Calculated properties

Compound  Space group  System  lab value  Theory  Result
BiPb₁₁  Pmm2  -  -  PET-MAD-S 1.6 (machine-learned potential)  volume per atom 31 Å3/atom
AlGaIn₆N₈  Pm  -1% biaxial strain in the (001) plane  -  DFT (PBE)  longest Al–neighbour distance in the first coordination sphere 2.034 Å; strain perpendicular to the (001) plane 0.646 %
As₄Mo₄PW  Cm  +2.4% biaxial strain in the (001) plane, other dimensions held  -  SCAN  density of states within about 0.2 eV of the Fermi energy 0.410 states/eV per atom
GeHfO₄  P2₁/c  -  -  MACE-MPA-0 (machine-learned potential)  lowest q = 0 optical phonon frequency ν_opt (minus sign if imaginary) 70.07 cm⁻¹
PdSi  F4̄3m  at 12 GPa  PdSi (Pnma) at ambient pressure: volume 14.65 Å³/atom (diffraction)  DFT (PBE)  volume per atom 18 Å3/atom
AgCo₂Rh  P3m1  -  -  r2SCAN meta-GGA  net magnetization 1.1 Bohr magnetons per atom
TiWO5  Pmn21  -  -  PET-OMat-S (machine-learned potential)  lowest q = 0 optical phonon frequency ν_opt (minus sign if imaginary) 29.31 cm⁻¹
LiAgGa2Si2  P-3m1  at 6 GPa  -  DFT (PBE)  a 4.093 Å; c 6.635 Å; crystal density 5.356 g/cm³; mean nearest-neighbour distance 2.535 Å; min. Ga–1NN distance 2.440 Å; longest Ga–neighbour distance in the first coordination sphere 2.662 Å